DFT results

With GGA-PBEsol, we obtain for ScFe3Pt3P4 [Amm2] (spin-unpolarized) a calculated band-gap energy of 0.00 eV.

With WC, we obtain for Mn6O [P-31m] a volume of 9.9 Å³ per atom.

Calculations on SrMnO3 [Pm-3m] with GGA-PBEsol (remark: not the ground state) yield a VRH Poisson's ratio of 0.246, a polycrystalline longitudinal elastic wave velocity vl of 7.629 km s⁻¹, a transverse elastic wave velocity in the polycrystal of 4.425 km s⁻¹ and a Debye temperature derived from elastic moduli of 659.7 K.

Calculations on ordered Ge2.5Si0.5N4 [R-3m] (-1.5% (0001) biaxial strain) with GGA-PBE yield a strain perpendicular to the (0001) plane of 0.439 %.

Calculations on NaCl-type AgI (+1.6% (001) biaxial strain, out-of-plane dimension fixed) with HSE06@PBE yield a calculated band-gap energy of 1.51 eV. Measurements on unstrained AgI (phase not stated) find a band gap of 2.8 eV (298 K).

Calculations on Sn [Fm-3m] with GFN1-xTB (tight binding) yield a G_Hill of 66.85 GPa, a Young's modulus (Voigt–Reuss–Hill average) of 179.3 GPa, a second-order elastic constant C11 of 223.8 GPa, a second-order elastic constant C12 of 170.5 GPa, a second-order elastic constant C44 of 121.5 GPa and a VRH Poisson's ratio of 0.341. In the lab, Sn (I41/amd) shows a Poisson's ratio of 0.34 (298 K). In the lab, Sn (tetragonal, I41/amd) shows a shear modulus of 18.4 GPa. In the lab, Sn (β, I41/amd) shows a Young's modulus of 49.9 GPa (293 K).

With GGA-PBEsol, we obtain for LaPd2Sb2 [P4/nmm] a mean density of states in a window of roughly ±0.2 eV centred on EF of 0.368 states/eV per atom.

Calculations on ScSnSe2I [I-4m2] with GGA-PBEsol yield a lattice parameter a of 4.409 Å, a c of 16.68 Å, a calculated density of 4.593 g/cm3 and an average nearest-neighbor distance of 2.735 Å.

With MACE-MPA-0 (machine-learned potential), we obtain for Al2GeSiO7 [Cm] a volume of 10.8 Å³ per atom.

Calculations on Ru (at 4 GPa) with rSCAN yield a mean density of states in a window of roughly ±0.2 eV centred on EF of 0.776 states/eV per atom.

Calculations on marcasite-type RuSb2 (-1% (001) biaxial strain) with PET-OMat-S+D3(BJ) (machine-learned potential) yield a volume of 20.7 Å³ per atom. Experiment gives unstrained RuSb2 (Pnnm) a volume of 21.05 Å³/atom (diffraction).

Calculations on ordered Ba0.5Ca0.5SnO3 [P4/mmm] with rigid-ion Morse (force field) yield a lowest optical-branch frequency at the BZ center (negative for an imaginary mode) of -42.32 1/cm.